Calculated properties

As measured, unstrained ZnS (zincblende, F-43m) has a band gap of 3.85 eV (19 K, measured value quoted from literature). We ran HSE12s on 15R-zinc sulphide (under uniaxial strain of +1.2% in the [11-20] direction) and found that its theoretical band gap is 3.6 eV.
We ran DFT-r2SCAN on trigonal NaFeO6Br (space group No. 149) and found that its formation energy is -0.6 eV/atom.
We ran PET-OMAD-S (machine-learned potential) on SrZrN2 (space group R-3m) and found that its bulk modulus is 153 GPa.
We ran DFT-HSE06 on tetragonal YNiInSi2 (space group No. 119) and found that its density of states within about 0.2 eV of the Fermi level is 0.321 states/eV per atom.
We ran DFT (LDA) on orthorhombic In2Al2AsSb3 (space group No. 25) and found that its formation energy is -0.2 eV/atom.
We ran DFT-HSE06 on monoclinic CoTlSi (space group No. 11) (remark: without LO-TO splitting) and found that its highest zone-center phonon is 401 cm-1.
We ran PET-OMAD-S (machine-learned potential) on zincblende gallium nitride (space group No. 216) (-1.2% biaxial strain parallel to (110)) and found that its energy relative to the unstrained cell is 3.889 meV/atom and its mean in-plane stress, positive in tension is -4.626 GPa.
We ran mBEEF on monoclinic calcium pyroantimonate (space group No. 12) (remark: doubtful: the cell isn't fully relaxed) and found that its formation energy is -2.3 eV/atom.
We ran vdW-DF-cx on orthorhombic Mg3Ir2Cu (space group No. 65) and found that its formation energy is -0.2 eV/atom.
We ran EAM (force field) on Cu5Au (space group P2/m) and found that its volume is 13 Å³/atom.
When orthorhombic RbAgNa2SeS (space group No. 44) is calculated with DFT-r2SCAN (remark: without LO-TO splitting), the highest zone-center phonon is 266 cm-1.
When tetragonal TiGeO4 (space group No. 119) is calculated with DFT-PBEsol, the volume is 11 Å³/atom.